| formula | space group | case | lab value | theory | remark | result |
|---|---|---|---|---|---|---|
| PtPdSi2 | Cc | +3% biaxial strain in the (010) plane | - | DFT (PBE) | - | electronic density of states near the Fermi level (within about 0.4 eV) 0.258 states/eV per atom; strain energy 18.64 meV per atom; mean in-plane stress σ$_{∥}$ (positive = tensile) 6.306 GPa |
| maslovite (PtBiTe) | - | +0.5% biaxial strain in the (001) plane | - | DFT (PBE) | - | V/N 26.0 Å³/atom |
| trigonal strontium cerate | No. 156 | +1.6% biaxial strain in the (0001) plane | - | DFT (PBE) | - | lowest Γ-point phonon frequency excluding acoustic modes (imaginary reported as negative) 105.1 cm^-1; mean clamped-ion dielectric constant 5.815; n$_{∞}$ (orientational average) 2.411 |
| AlB2-type scandium diboride | No. 191 | -1% uniaxial strain along [11-20] | - | SevenNet-l3i5 (machine-learned potential) | without LO-TO splitting | ω$_{max}$(Γ) 599 cm^-1 |
| orthorhombic IrCo$_{7}$ | No. 69 | - | - | DFT (PBEsol) | - | magnetic moment 1.44 μB/atom |
| tetragonal CsRb$_{2}$Ni$_{2}$F$_{7}$ | No. 139 | - | - | PBE+U | - | magnetic moment 0.00 μB/atom |
| α-silicon nitride | - | +2.4% biaxial strain in the (10-10) plane, other dimensions held | - | PET-OMat-S (machine-learned potential) | - | strain energy 19.55 meV per atom; mean in-plane stress σ$_{∥}$ (positive = tensile) 11.76 GPa |
| Cd4Zn4S7Se | P3m1 | - | - | DFT (PBE) | - | theoretical direct gap E$_{g}$,dir 1.149 eV |
| YAlO3 | Imma | at 2 GPa | YAlO3 (P63/mmc) at ambient pressure: volume 12.34 Å³/atom (diffraction) | PET-OMat-S (machine-learned potential) | - | V/N 10.3 Å³/atom |
| orthorhombic GaAl$_{2}$As$_{3}$ | No. 44 | - | - | GFN1-xTB (tight binding) | - | V/N 22.4 Å³/atom |
| trigonal CoInNi | No. 156 | - | - | DFT (PBEsol) | - | electronic density of states near the Fermi level (within about 0.4 eV) 1.219 states/eV per atom; maximum local spin moment 1.528 μB |
| Hf3NbTi2N6 | C2/m | - | - | r2SCAN meta-GGA | - | average distance from the Nb site to its 6 nearest neighbors 2.254 Å |
| SnSi2Ge3 | P3m1 | +2% uniaxial strain along [0001], other dimensions held | - | SevenNet-l3i5 (machine-learned potential) | - | strain energy 3.223 meV per atom; uniaxial stress (+ tensile, − compressive) 2.101 GPa |
| monoclinic MgZn$_{5}$O$_{6}$ | No. 8 | +1.2% uniaxial strain along [001] | - | MACE-MPA-0 (machine-learned potential) | - | V/N 12.4 Å³/atom |
| tetragonal GeSb$_{2}$Se$_{4}$ | No. 119 | - | - | DFT-LDA | - | V/N 25.0 Å³/atom |
| PbFCl-type lanthanum oxychloride | - | +3% biaxial strain in the (100) plane | - | DFT (PBE) | - | m$_{e}$* 1.03 m_0 |